Computed values

Task: estimate the MACE-MPA-0 (machine-learned potential) result for ordered MgS0.5Te0.5 (P4/mmm, No. 123).
Answer: average volume per atom 22.5 A^3/atom

Q: What does PBE give for PbMgSSe (Pmm2, No. 25)?
A: The average volume per atom is 26.5 A^3/atom.

Task: estimate the PBE+D3(BJ) result for VReS4 (vanadium rhenium sulfide) (P-3m1, No. 164).
Answer: average volume per atom 16.4 A^3/atom

Task: estimate the LDA result for Ge2BiGaS5 (P3m1, No. 156).
Answer: average volume per atom 19.8 A^3/atom

Q: What does PBEsol give for CaCuNiP2 (calcium copper nickel phosphide) (I-4m2, No. 119)?
A: The average volume per atom is 14.3 A^3/atom.

When unstrained NaMnF4 (P21/c) is measured, the volume is 12.78 Å³/atom (diffraction).
Task: estimate the PBE result for NaMnF4 (P21/c) (+2% biaxial strain in the (001) plane).
Answer: average volume per atom 13.9 A^3/atom

Task: estimate the rigid-ion Morse (force field) result for Mg3Zn2O5 (R-3m) (+3% uniaxial strain along [0001]).
Answer: average volume per atom 9.5 A^3/atom

Measurements on AlSb (F-43m) find a volume of 28.86 Å³/atom (diffraction).
Q: What does LDA give for aluminum antimonide (F-43m, No. 216)?
A: The average volume per atom is 28.4 A^3/atom.

Q: What does PET-OMat-S (machine-learned potential) give for MnVAsSb (P3m1, No. 156) (at 6 GPa)?
A: The average volume per atom is 16.9 A^3/atom.

Measurements on V2AlO4 (Fd-3m) find a volume of 9.82 Å³/atom (diffraction).
Task: estimate the SevenNet-l3i5 (machine-learned potential) result for V2AlO4 (Fd-3m).
Answer: average volume per atom 10.6 A^3/atom

Task: estimate the MACE-MPA-0+D3(BJ) (machine-learned potential) result for ordered Mg0.2Zn0.8O (R3m, No. 160).
Answer: average volume per atom 12.1 A^3/atom

Q: What does PET-OMat-S (machine-learned potential) give for Ti2IrNiSi2 (titanium iridium nickel silicide) (P21/m, No. 11) (under uniaxial strain of -0.75% in the [001] direction)?
A: The average volume per atom is 13.9 A^3/atom.